DFT results

| crystal | symmetry | system | theory | remark | result | measured |
|---|---|---|---|---|---|---|
| BiGeTe2 | R-3m | - | HISS | - | bulk modulus B_0 55 GPa | - |
| hexagonal La2TeS | P6_3/mmc | - | PET-MAD-S 1.6 (machine-learned potential) | without LO-TO splitting | maximum zone-center phonon frequency (no LO-TO splitting) 234 cm⁻¹ | - |
| orthorhombic Al4CuPdSc2 | Amm2 | - | r2SCAN+SOC | - | formation energy from the elements -0.7 eV/atom | - |
| monoclinic Bi4As2Se3S | Cm | - | PBEsol | - | V/N 26 Å³ per atom | - |
| cubic MnNbRb2F6 | Fm-3m | - | r2SCAN | - | electron effective mass m* 0.48 m₀ | - |
| rhombohedral In2NiCo2 | R3m | - | PBEsol+SOC | - | net magnetic moment μ 0.6 Bohr magnetons per atom | - |
| orthorhombic Ni5Nb | Cmmm | - | PBEsol | - | lowest zone-center optical phonon frequency (negative if imaginary) 163.3 cm⁻¹ | - |
| tetragonal Pb2ZrBaO6 | P4mm | - | PBEsol0 | - | V/N 15 Å³ per atom | - |
| ZrGeO4 | Cmmm | +3% biaxial strain in the (001) plane, other dimensions held | MACE-MPA-0 (machine-learned potential) | - | energy difference ΔE with respect to the unstrained lattice 24.38 meV per atom; mean in-plane stress σ_∥ (positive = tensile) 10.40 GPa | - |
| trigonal Ta2SrBa3Se9 | P-3m1 | - | r2SCAN+D3(BJ)-ATM | - | reciprocal of the direction-averaged inverse hole effective mass 0.607 m₀ | - |
| LiRuBi2O6 | R3 | - | r2SCAN | not the ground state | lowest zone-center optical phonon frequency (negative if imaginary) 80.40 cm⁻¹ | - |
| monoclinic InYNa2O4 | P2/m | - | vdW-DF2 | doubtful | reciprocal of the direction-averaged inverse hole effective mass 2.893 m₀ | - |
| monoclinic ZnMg3Si2O8 | Cm | uniaxially strained by +2% along [001] | PBEsol | - | energy difference ΔE with respect to the unstrained lattice 3.055 meV per atom; uniaxial stress (tension positive) 5.499 GPa | - |
| Zr3N4 | Fd-3m | - | PBEsol | - | V/N 13 Å³ per atom | Zr3N4 (I-43d): volume = 10.94 Å³/atom (diffraction) |
| HgGa2Se4 | P-42m | - | HISS | - | lowest zone-center optical phonon frequency (negative if imaginary) 47.41 cm⁻¹ | - |
| tetragonal Bi2LiLa | P4/nmm | keeping the LaPdBi2 lattice | HSE06 | without LO-TO splitting | maximum zone-center phonon frequency (no LO-TO splitting) 372 cm⁻¹ | - |
| cubic GaTlFr2Cl6 | Fm-3m | - | PBEsol+SOC | - | elastic constant C44 5.73 GPa; isotropic Poisson ratio (VRH) 0.326; isotropic aggregate V_P 2.645 km/s; polycrystalline transverse sound velocity 1.345 km/s; θ_D from the mean sound velocity 143.2 K | - |
| monoclinic Sn2CaBaTe4 | P2/m | - | mBEEF | - | electron effective mass m* 0.24 m₀ | - |
| cubic NiRuNbMg | F-43m | - | r2SCAN | - | bulk resistivity at room temperature 31 μΩ-cm | - |
| YAgO2 | C2/m | - | r2SCAN | - | mean distance d_avg of the 2 nearest atoms from the Ag site 2.059 Å | - |
| trigonal Ir2MoSi2 | P-3m1 | - | r2SCAN | - | ρλ figure of merit for c-axis transport 10.23 10⁻¹⁶ Ω m² | - |
| orthorhombic Ru2YSi2 | Fmmm | - | r2SCAN+rVV10 | - | density of electronic states g(E) within roughly 0.4 eV on either side of the Fermi level 0.450 states/eV per atom | - |
| TiPd2Sn | I4/mmm | - | HSE06 | - | density of electronic states g(E) within roughly 0.2 eV on either side of the Fermi level 0.352 states/eV per atom; average electron speed at the Fermi level 3.640 10⁵ m/s | - |
| SnZrSe4 | I-4 | - | r2SCAN | - | D_calc 4.414 g/cm³; ⟨d_NN⟩ 2.547 Å; unit-cell parameter a 6.028 Å; c-axis length 10.89 Å; mean distance d_avg of the 4 nearest atoms from the Zr site 2.550 Å | - |